Computed values

r²SCAN+U predicts that CoO5Si2 in Cccm has a crystallographic density Dx of 2.77 g cm⁻³.
DFT (PBE) predicts that AgF3 in R-3c has a crystallographic density Dx of 4.05 g cm⁻³, an energy relative to the most stable decomposition products of -49 meV atom⁻¹, a crystal binding energy relative to isolated atoms of 2.53 eV per atom and a density of states at the Fermi level of 0.29 per eV per atom.
r2SCAN meta-GGA predicts that FeRhTi2 in Fm-3m has a max. atomic moment of 1.89 μB, a μ0M of 0.17 T, a magnitude of the spin polarization at the Fermi level of 44 % and a FM stabilisation energy against the most favourable competing order of 33 meV per magnetic atom.
DFT (PBE) predicts that BaCs2EuI6 in P3 has a formation enthalpy of -1.65 eV per atom.
r2SCAN meta-GGA predicts that Fe2Ga3 in P4/m has a formation enthalpy of 0.04 eV per atom.
r²SCAN+D4 gives H6SSi2 in Pnn2 a calculated band gap Eg of 4.64 eV.
HSE06 hybrid DFT gives Fe6Li4O11 in C2 a calculated band gap Eg of 4.28 eV.
r2SCAN meta-GGA predicts that K3S4Ti in Pmm2 has a r2SCAN-calculated ε_inf of 4.51.
r2SCAN meta-GGA predicts that Ba4MnOS4 in P4/nmm has a crystallographic density Dx of 4.46 g cm⁻³, an energy relative to the most stable decomposition products of 82 meV atom⁻¹ and a crystal binding energy relative to isolated atoms of 4.84 eV per atom.
r2SCAN meta-GGA predicts that PtSSb in P2_13 has a calculated band gap Eg of 0.00 eV. In the lab, PtSSb (P213) shows a band gap of 0 eV (a metal, no gap).
r2SCAN meta-GGA gives C4SiTi3 in Immm a formation enthalpy of -0.36 eV per atom.
r²SCAN+rVV10 predicts that BaHfN2 in P4/nmm has a formation enthalpy of -1.64 eV per atom.
r²SCAN+rVV10 gives K2O3Rb2 in Cmmm a crystallographic density Dx of 2.74 g cm⁻³ and a crystal binding energy relative to isolated atoms of 2.84 eV per atom.
r²SCAN with spin-orbit coupling gives LiAgIn2Te4 in I-4 a r²SCAN spin-splitting energy ΔE at the CBM of 0.000 meV, an αR (CBM, r2SCAN) of 0.05 eV Å and a valley splitting energy at the top of the valence band with the r2SCAN meta-GGA of 0.000 meV.
r2SCAN meta-GGA gives LuScNi2P2 in Pmn21 an average volume per atom of 14.4 Å³/atom.
DFT (PBE) gives KNaSiF6 in F-43m a calculated band gap Eg of 7.06 eV.
r²SCAN+rVV10 predicts that AlCu3S4 in I-42m has an average volume per atom of 17.7 Å³/atom.
r2SCAN meta-GGA gives NaNi2S2 in P-3m1 a magnetic moment per atom of 0.00 μ_B/atom.
r2SCAN meta-GGA gives LiPO3 in C2/c a r2SCAN-calculated ε_inf of 2.53.
PBEsol, at 300 K with vibrations gives BaO6Rh3 in Cmcm a finite-temperature volume V at 300 K (DFT-PBEsol, vibrations included) of 14.62 Å³/atom.
HSE06 hybrid DFT gives AlCu2GaSe4 in Pc a calculated band gap Eg of 1.69 eV. In experiments on CuAl0.5Ga0.5Se2 (alloy), the band gap is 2.21 eV (single crystal, 10 K, from A exciton series, wavelength-modulated reflectivity).
r²SCAN+U predicts that F4MnPd in Cmmm has a magnetic moment per atom of 0.50 μ_B/atom.
r2SCAN meta-GGA gives MnO6V2 in P4_2/mnm a magnetic moment per atom of 0.56 μ_B/atom.
r²SCAN+rVV10 gives InAlSi2Se6 in P1 an average volume per atom of 25.9 Å³/atom.